Computed values

* wurtzite cadmium telluride (P6₃mc): DFT (LDA) C33 77.15 GPa, C44 12.40 GPa, isotropic Poisson ratio (VRH) 0.352, polycrystalline longitudinal sound velocity 3.302 km s⁻¹, polycrystalline shear wave velocity 1.579 km s⁻¹, Debye temperature derived from elastic moduli 163.8 K [lab value: CdTe (F-43m): Poisson's ratio 0.4, Debye temperature 161 K (calorimetric, low-temperature heat capacity); CdTe (zincblende, F-43m): longitudinal speed of sound 3.35 km/s, transverse speed of sound 1.7 km/s (300 K)]
* ordered Ba₀.₅Ca₀.₅TiO₃ (P4/mmm), biaxially strained by +1.5% in the (001) plane: DFT-PBEsol total energy per atom referenced to zero strain 6.166 meV/atom, average in-plane stress (tensile positive) 5.340 GPa
* HfNbB4 (P6/mmm): DFT (LDA) density of states N(E) averaged over approximately E_F ± 0.2 eV 0.221 states/eV per atom
* ordered Ga₀.₅Al₀.₅N (R-3m), P = 3 GPa: DFT-PBE average volume per atom 9 A^3/atom
* alpha-germanium selenide: rev-vdW-DF2 calculated band-gap energy 0.6 eV [lab value: band gap 1.16 eV (orthorhombic)]
* ordered TaMoGe₀.₅Si₃.₅ (P4mm): PET-MAD-S 1.6 (machine-learned potential) formation energy -0.4 eV per atom
* ordered Mg₀.₄Zn₀.₆O (Cm), uniaxially strained by +0.5% along [100]: HSE06@PBE calculated E_g (direct) 3.469 eV [lab value: Mg0.4Zn0.6O (alloy, wurtzite, P63mc): optical gap 4.35 eV (film, 298 K, direct-gap plot, excitonic edge, barrier layer, optical transmittance)]
* intermetallic Al₂Ru (Fm-3m): DFT (LDA) calculated band-gap energy 0.0 eV [lab value: Al2Ru (Fddd): band gap 0.3 eV (polycrystal, 95% dense, Arrhenius fit of resistivity above 500 K)]
* Bi4P2Te5Se (P3m1), -2% biaxial strain in the (10-10) plane: PBE+D3(BJ) calculated band-gap energy 0.0 eV
* Heusler Co₂MnGa (Fm-3m): AM05 net magnetization 1.0 μB per atom [lab value: saturation moment per atom 1.02 μB]
* ordered Cd₀.₁₂₅Hg₀.₁₂₅Zn₀.₇₅S (P3m1): PBE0@PBE calculated E_g (direct) 2.554 eV
* intermetallic CoAu₂CuSn₄ (P2/m): SevenNet-l3i5 (machine-learned potential) formation energy -0.1 eV per atom
* Ge₂Si₅C₅ (Cm), +3.38% shear, axes [010] and [100]: DFT (LDA) density of states N(E) averaged over approximately E_F ± 0.4 eV 0.133 states/eV per atom
* Si₆CGe₅ (P3m1), P = 6 GPa: DFT-PBEsol density of states N(E) averaged over approximately E_F ± 0.4 eV 0.090 states/eV per atom
* HfTiNbN₃ (hafnium titanium niobium nitride) (I4mm), biaxially strained by +1.5% in the (110) plane: DFT-PBEsol average volume per atom 11 A^3/atom
* ordered GeSe₀.₇₅S₀.₂₅ (Pm): rev-vdW-DF2 cell parameter a 4.391 Å, unit-cell edge length b 3.835 Å, c 10.85 Å, volumetric mass density 5.084 g/cm^3, mean nearest-neighbour distance 2.542 Å